Task: estimate the PET-OMat-S (machine-learned potential) result for a neutral Nb vacancy (VNb) (4-fold site) in Nb5Ge3 (Fmmm) (32-atom cell, Nb-rich).
Answer: defect formation energy 1.54 eV

Q: What does SevenNet-l3i5 (machine-learned potential) give for wurtzite GaAs (P63mc)?
A: The atomic volume is 23.8 Å³ per atom.
As measured, GaAs (F-43m) has a volume of 22.59 Å³/atom (diffraction).

Q: What does DFT-LDA give for a Sc2InAl3N6(10-10) slab (P31m) (4.9 Å film) (remark: doubtful: it includes the strain energy of another functional's geometry)?
A: The γ_surf is 1.86 J m⁻².

Task: estimate the DFT-LDA result for neutral As on the Fe site (AsFe) in KFe2As2 (I4/mmm) (25-atom cell).
Answer: D(E) averaged from about 0.4 eV below to about 0.4 eV above E_F 0.728 states/eV per atom, DOS spin polarization near E_F -12.42 %, net spin magnetization integrated over the cell 1.416 μ_B and maximum local spin moment 1.020 μ_B

Task: estimate the PBE0 result for HfSnS4 (P3m1).
Answer: computed width of the largest electronic gap close to E_F 2.731 eV and computed HOMO-LUMO gap 2.731 eV

Task: estimate the DFT (PBEsol) result for neutral Sr on the Ca site (SrCa) in ordered Sr0.5Ca0.5TiO3 (I-42m) (40-atom cell).
Answer: average outward breathing displacement of the defect's nearest neighbours 0.064 angstrom and maximum host-atom displacement 0.103 angstrom

Task: estimate the DFT (PBE) result for a NbW(0 1 0) slab (Cmme) (9.2 Å film).
Answer: γ_surf 2.69 J m⁻²

Q: What does DFT (PBE) give for a (11-20) film of NaCrSe2 (about 8 Å thick (on the ordered crystal's own axes), with Ag for the outermost Na)?
A: The CBM depth below vacuum is 4.81 eV.

Q: What does optB88-vdW give for a Ti3CN2(10-10) slab (P-3m1) (5.2 Å film)?
A: The work function φ is 4.09 eV.

Q: What does PBE+D3(BJ) give for a free-standing 2D crystal of barium tetrafluorostannate (P4/nmm) (2 layers)?
A: The energy of cleavage is 0.27 J m⁻².

Task: estimate the DFT (PBEsol) result for the (010) surface of GeSi2N4 (P21/m) (5.9 Å film).
Answer: CBM depth below vacuum 4.64 eV

Task: estimate the DFT (PBEsol) result for an InCu3O2(0001) slab (R-3m) (13.0 Å film).
Answer: γ_surf 0.09 J m⁻²

Task: estimate the DFT (PBEsol) result for BaPbGe2O6 (P4/mmm).
Answer: atomic volume 11.7 Å³ per atom

Q: What does HSE06@PBE give for an ordered In0.2Ga0.4Al0.4As(0 1 0) slab (Cm) (8.2 Å film)?
A: The valence band maximum below the vacuum level is 5.51 eV.

Q: What does HSE06 hybrid DFT give for a neutral Y vacancy (VY) (site 2 of 2) in ordered YTa0.5Nb0.5O4 (C2) (24-atom cell)?
A: The net spin magnetization integrated over the cell is 1 μ_B and the maximum local spin moment is 0.644 μ_B.

Task: estimate the PET-OMat-S (machine-learned potential) result for calcium copper oxychloride (I4/mmm).
Answer: atomic volume 16.8 Å³ per atom
As measured, it has a volume of 15.99 Å³/atom (diffraction).

Task: estimate the optB88-vdW result for a free-standing 2D crystal of IrAsI (P3m1) (1 layer).
Answer: computed band-gap energy 0.00 eV

Q: What does DFT (PBEsol) give for C54 titanium disilicide?
A: The D(E) averaged from about 0.2 eV below to about 0.2 eV above E_F is 0.364 states/eV per atom.

Task: estimate the DFT (PBE) result for a CuZnSSe(11-20) slab (P3m1) (7.6 Å film).
Answer: γ_surf 0.38 J m⁻²

Q: What does DFT (PBEsol) give for Ag substituting for Co in fluorite-type CoSi2 (Fm-3m) (1 in 8)?
A: The D(E) averaged from about 0.4 eV below to about 0.4 eV above E_F is 0.279 states/eV per atom.

Task: estimate the r2SCAN meta-GGA result for Ir-site Fe (FeIr) in pyrite-type iridium(IV) sulfide (1 in 8) (remark: doubtful).
Answer: D(E) averaged from about 0.4 eV below to about 0.4 eV above E_F 0.630 states/eV per atom

Task: estimate the DFT (PBE) result for WTaTe4 (P-6m2).
Answer: D(E) averaged from about 0.4 eV below to about 0.4 eV above E_F 0.433 states/eV per atom

Task: estimate the DFT-LDA result for a Si4CGe3(0 1 0) slab (Cm) (3.7 Å film).
Answer: mean nearest-neighbor separation 2.062 angstrom, z_max − z_min of the slab's atomic positions 3.130 angstrom and minimum distance between any two atoms 1.783 angstrom

Task: estimate the optB88-vdW result for S-site P (PS) in ordered SnS0.5Se1.5 (P2/m) (1 in 4) (remark: doubtful: the moment doesn't fit the electron count, so bands are partly filled on this k-mesh).
Answer: net spin magnetization integrated over the cell 0.881 μ_B and maximum local spin moment 0.222 μ_B